In₂WBr₆ in Fm3̄m | DFT-PBEsol | lowest zone-center optical phonon frequency (negative if imaginary) -32.25 1/cm
gallium selenide (GaSe) in I4/mmm | DFT-PBEsol | volume 19.9 Å^3/atom; vs experiment: GaSe (P63/mmc): volume = 24.13 Å³/atom (diffraction)
Ni₂Mo₃O₈ in P6₃mc, ε = +2% along [0001], all other strain components zero | SOGGA (remark: doubtful: a label or description may not fit the structure that was computed) | near-Fermi-level density of states (DOS, window half-width ≈ 0.4 eV) 0.408 states/eV per atom | spin polarization near the Fermi level -47.77 % | largest local magnetic moment (spin contribution) 1.485 μ_B; vs experiment: unstrained Ni2Mo3O8 (hexagonal, polar honeycomb M2Mo3O8 type, P63mc): ordered moment = 1.47 μB (single crystal, for Ni, 2 K, single-crystal neutron diffraction)
Nd2O3 in P-3m1 | DFT-PBEsol (remark: doubtful: the cell may not be fully relaxed) | avg. NN distance r_NN 2.339 Å | a-axis length 3.771 Å | avg. NN distance at the Nd site (7 neighbors) 2.429 Å; vs experiment: a = 3.831, c = 5.999 Å (A-type)
Mn₂AlSi in I4/mmm, magnetic ordering: ferromagnetic | DFT-PBEsol | near-Fermi-level density of states (DOS, window half-width ≈ 0.4 eV) 0.603 states/eV per atom | spin polarization near the Fermi level -39.77 % | largest local magnetic moment (spin contribution) 1.930 μ_B
lead sulfide (PbS) in Cmcm, at p = 2 GPa | r2SCAN+rVV10 (remark: doubtful) | optical extinction coefficient at a wavelength of 589 nm 0.719
ScFeC₂ in Amm2, keeping the ErFeC₂ lattice | DFT-PBEsol | avg. NN distance r_NN 1.798 Å | avg. NN distance at the Sc site (14 neighbors) 2.741 Å
Co₂IrNi₃Ga₂ in P4̄m2, (001) in-plane biaxial strain of +1.5%, no out-of-plane cell relaxation | DFT-PBEsol | near-Fermi-level density of states (DOS, window half-width ≈ 0.2 eV) 0.909 states/eV per atom | spin polarization near the Fermi level -50.85 % | largest local magnetic moment (spin contribution) 1.521 μ_B | ΔE vs. the undeformed cell 7.417 meV atom⁻¹ | mean biaxial stress (tension positive) 6.370 GPa
Heusler FeCo₂Ge, (001) in-plane biaxial strain of +2% | DFT (LDA) (remark: doubtful: the average over energy may be far from the value at the Fermi level itself, and can even change the other way) | near-Fermi-level density of states (DOS, window half-width ≈ 0.2 eV) 1.246 states/eV per atom
S in P3221, +1.5% uniaxial strain along [0001] | RS-DDH | computed smallest valence-to-conduction band gap at the same k-point 3.737 eV
MnRhNiGa in Pmmm | SevenNet-0 (machine-learned potential) | formation energy from the elements -0.36 eV/atom
HfTiTe₄ in P2/m | r2SCAN+rVV10 | a-axis length 6.662 Å | b 3.886 Å | lattice constant c 6.742 Å | ρ 7.009 g/cm3 | avg. NN distance r_NN 2.807 Å | β angle of the conventional unit cell 90.05 °; vs experiment: c = 6.578 Å (X-ray diffraction, on the paper's own axes)
PtNbMoS6 in P3m1 | DFT-HSE06 (remark: doubtful: it includes the strain energy of another functional's geometry) | formation energy from the elements -0.66 eV/atom
Sr2N in R-3m, on the lattice of Ba2N | r2SCAN+rVV10 | near-Fermi-level density of states (DOS, window half-width ≈ 0.2 eV) 0.281 states/eV per atom | mean magnitude of the group velocity on the Fermi surface 5.408 10⁵ m/s
BaCaAg₂As₂ in P3̄m1, +0.75% [112̄0] uniaxial strain | DFT (LDA) (remark: doubtful: the gap is so narrow that the bands may be crossed or inverted) | computed smallest valence-to-conduction band gap at the same k-point 0.035 eV
HgGe₂SnSe₄ in Cmmm | PET-OMat-S (machine-learned potential) | bulk elastic modulus 53 GPa
AlAgMo₂O₈ in P3̄m1, keeping the ScAgMo₂O₈ lattice | r2SCAN+rVV10 | computed smallest valence-to-conduction band gap at the same k-point 3.421 eV
WMo₃ in P2/m, -0.75% [001] uniaxial strain | EAM (force field) | volume 15.7 Å^3/atom
Ge₆SSe₂Te₃ in C2/m, at p = 1.5 GPa | DFT-r2SCAN | a-axis length 20.96 Å | b 4.048 Å | lattice constant c 6.973 Å | ρ 5.997 g/cm3 | avg. NN distance r_NN 2.802 Å | shortest Se nearest-neighbour distance 2.787 Å
CCl₂F₃I in Cmce | rev-vdW-DF2 | electron effective mass m* 3.20 mₑ
Cs₂PdNiH₆ in P3̄m1 | MACE-MPA-0 (machine-learned potential) | Hill shear modulus 11.27 GPa | Hill-averaged Young's modulus 30.26 GPa | elastic modulus C11 44.78 GPa | elastic modulus C12 22.69 GPa | elastic modulus C13 8.94 GPa | elastic modulus C33 137.5 GPa
TaCr₈ in I4/mmm | DFT (LDA) | near-Fermi-level density of states (DOS, window half-width ≈ 0.2 eV) 0.663 states/eV per atom
silver metasilicate (Ag₂SiO₃) in P2₁2₁2₁, -1.6% [010] uniaxial strain | DFT-HSE06 | computed smallest valence-to-conduction band gap at the same k-point 1.978 eV
cadmium zirconate (CdZrO₃) in Pnma | MACE-MPA-0 (machine-learned potential) | lowest zone-center optical phonon frequency (negative if imaginary) -48.93 1/cm